DFT results

According to DFT (PBEsol), Sc3Ir2Ni (P4/mmm) has an elastic modulus C33 of 234.0 GPa, an elastic modulus C44 of 74.53 GPa, a Poisson's ratio (Voigt–Reuss–Hill average) of 0.306, a longitudinal acoustic velocity (polycrystalline average) of 5.001 km s⁻¹, a shear sound speed (polycrystalline) of 2.645 km s⁻¹ and a θD from the mean sound velocity of 349.6 K.

According to hybrid DFT (HSE06), MnTe2 (P-3m1, #164) has a density of states within about 0.2 eV of the Fermi energy of 0.340 states/eV per atom, a spin polarization P close to the Fermi level of 68.96 % and a max. atomic spin moment ms of 4.107 μB. Experimentally, MnTe2 (cubic, Pa-3) has an ordered moment of 5 μB (for Mn, 4.2 K).

According to vdW-DF, La2Ni2GeP (Amm2) has a density of states within about 0.4 eV of the Fermi energy of 0.696 states/eV per atom.

According to hybrid DFT (HSE06), the (101) surface of Y5NiAu4 (P4/mmm) (10.3 Å film) has a density of states within about 0.2 eV of the Fermi energy of 0.488 states/eV per atom.

According to hybrid DFT (HSE06), the (100) surface plane of LiYS2 (I41/amd, #141) (10.8 Å slab) has a calculated bandgap of 3.08 eV.

According to hybrid DFT (HSE06), Mn replacing Si (MnSi) in Si2CN4 (Aea2, #41) (doped with 12.5% manganese) has a calculated maximum gap around the Fermi energy of 1.862 eV, a calculated E_LUMO − E_HOMO of 1.862 eV and a total magnetic moment per cell of 3 μB.

At the rev-vdW-DF2 level, a (001) film of GaBr2 (about 10 Å thick) shows a valence band maximum below the vacuum level of 6.86 eV.

According to DFT (r2SCAN), a neutral Zn vacancy in Sc3ZnO (Pm-3m) (40-atom cell) has an average outward breathing displacement of the defect's nearest neighbours of 0.040 Å and a maximum atomic displacement in the host lattice of 0.040 Å.

At the r2SCAN+rVV10 level, a neutral Cd-on-As antisite (CdAs) (8-fold site) in CsMg2Cd2As3 (Pmmm, #47) (32-site supercell) (remark: doubtful) shows a total magnetic moment per cell of 0.473 μB and a max. atomic spin moment ms of 0.043 μB.

According to PET-MAD-S 1.6 (machine-learned potential), In2GaAl2As5 (C2/m, #12) has a modulus of rigidity (Hill average) of 37.18 GPa, an isotropic Young's modulus in the Voigt–Reuss–Hill (VRH) scheme of 95.48 GPa, a highest Γ-point phonon frequency of the simulation cell of 220.9 cm⁻¹, a Poisson's ratio (Voigt–Reuss–Hill average) of 0.284, a longitudinal acoustic velocity (polycrystalline average) of 4.542 km s⁻¹ and a shear sound speed (polycrystalline) of 2.494 km s⁻¹.

According to DFT (PBEsol), the (110) surface plane of LiPdH (P4/mmm, #123) (3.9 Å slab) has a surface energy γ of 1.14 J/m².

At the DFT (r2SCAN) level, a film, in (10-10) orientation, of CsVMo2O8 (thickness: approx. 15 Å) shows a valence band maximum below the vacuum level of 4.49 eV.

At the DFT (r2SCAN) level, Pt5PdCo4Ni2 (Imm2, #44) shows a calculated bandgap of 0.00 eV.

At the MACE-MPA-0 (machine-learned potential) level, Co4NiIn5 (P4/mmm, #123) shows a lowest q = 0 optical phonon frequency ν_opt (minus sign if imaginary) of 57.79 cm⁻¹.

At the DFT (r2SCAN) level, a neutral Ba vacancy (VBa) (site 1 of 3) in Ba5Ag2Sn (Fmmm, #69) (vs. pure elements, 32 atoms/cell) shows an E_form of 0.58 eV.

At the DFT (r2SCAN) level, the (10-10) surface plane of Nb2Ni3Si Laves phase (8.3 Å slab) shows a ⟨dNN⟩ of 2.414 Å, a slab thickness between the outermost nuclei of 6.834 Å and a minimum interatomic distance of 2.309 Å.

At the r2SCAN+rVV10 level, Hf3Ti3CoSb2 (P-62m, #189) shows a ΔHf of -0.47 eV/atom.

At the hybrid DFT (HSE06) level, the (010) surface plane of FePdSb4 (P21/c, #14) (12.7 Å slab) (remark: doubtful: it includes the strain energy of another functional's geometry) shows a surface energy γ of 0.60 J/m².

According to r2SCAN+D3(BJ)-ATM+SOC, Mg2YPd3 (P4/mmm, #123) has a density of states within about 0.4 eV of the Fermi energy of 0.410 states/eV per atom.

At the r2SCAN-L level, Ta2VO6 (C2/m, #12) shows a calculated maximum gap around the Fermi energy of 0.919 eV and a calculated E_LUMO − E_HOMO of 0.919 eV.

According to DFT (r2SCAN), TiNb2As (P1, #1) has a cell length a of 5.150 Å, a unit cell dimension b of 7.714 Å and a c-axis lattice parameter of 7.714 Å.

At the DFT (r2SCAN) level, Ti2VO5 (C2/c, #15) shows a max. atomic spin moment ms of 1.990 μB.

According to HISS, B2NP (Pmn21, #31) has a calculated minimum direct band gap of 1.973 eV and a hole effective mass (harmonic mean over directions) of 0.338 m_e.

At the DFT (PBEsol) level, SrCaZn2Si2 (P-3m1) shows a lowest q = 0 optical phonon frequency ν_opt (minus sign if imaginary) of 94.62 cm⁻¹.

According to HISS, the (10-10) surface plane of Mg3Y3Zn2Al (P-62m, #189) (6.6 Å slab) has a work function φ of 3.12 eV.

At the MS1 level, a nanosheet of ZrNCl shows a valence band maximum below the vacuum level of 6.67 eV.

At the DFT (PBEsol) level, a niobium-for-plutonium substitution in SrPuO₄ (R3̄m) (1 in 4) shows a substitution energy E_sub of 1.71 eV.

At the DFT (PBEsol) level, a neutral O vacancy (VO) (site 1 of 4) in Sn6GeO8 (P63mc, #186) (vs. pure elements, 30 atoms/cell) shows an E_form of 3.69 eV.

At the DFT (r2SCAN) level, Ta4W3Ir (Pmmm) shows a density of states within about 0.4 eV of the Fermi energy of 0.488 states/eV per atom.

According to BEEF-vdW, ThSi2-type USi2 has a volume of 17.7 Å³ per atom. Measurements on it find a volume of 18.14 Å³/atom (diffraction).

At the hybrid DFT (HSE06) level, Fe5Co3 (Im-3m) shows a density of states within about 0.4 eV of the Fermi energy of 0.242 states/eV per atom, a spin polarization P close to the Fermi level of -23.45 % and a max. atomic spin moment ms of 3.113 μB.

At the hybrid DFT (HSE06) level, La2InGaO6 (C2/m) shows a calculated bandgap of 4.80 eV.